Simulation summary

Task: estimate the r2SCAN result for PdRbH (space group Cmcm).
Answer: formation enthalpy -0.3 eV per atom

Q: What does PBEsol give for NaOsO3 (space group P21/m)?
A: The density ρ is 8.02 g/cc and the DOS at the Fermi level is 0.26 per eV per atom.

Q: What does r²SCAN+U give for LuCaO2Cl (space group P2/m)?
A: The mean atomic volume is 17 Å³/atom.

Q: What does r2SCAN give for double perovskite OsFeCa2O6 (space group P2_1/c)?
A: The max. AM spin splitting is 0.14 eV, the avg. altermagnetic splitting ΔE_avg is 0.025 eV and the stabilization energy of the best altermagnetic state over the best non-altermagnetic state is 7.7 meV per magnetic atom.

As measured, CuCa2O2Cl2 (I4/mmm) has a band gap of 2.0 eV (single crystal, 77 K, scanning tunnelling spectroscopy).
Task: estimate the r2SCAN result for CuCa2O2Cl2 (space group I4/mmm).
Answer: calculated band gap 0.7 eV

Task: estimate the r²SCAN+rVV10 result for ZnOHF (space group Pmn2_1).
Answer: formation enthalpy -1.8 eV per atom

Task: estimate the PBEsol against the same mixture result for Cu2O (space group Pn-3m) (compare: mixture).
Answer: formation energy with respect to competing phases (PBEsol) 26 meV per atom

Q: What does PBE give for Ta2Cu3Ga (space group P63/mmc)?
A: The magnetization M is 0.0 μB per atom.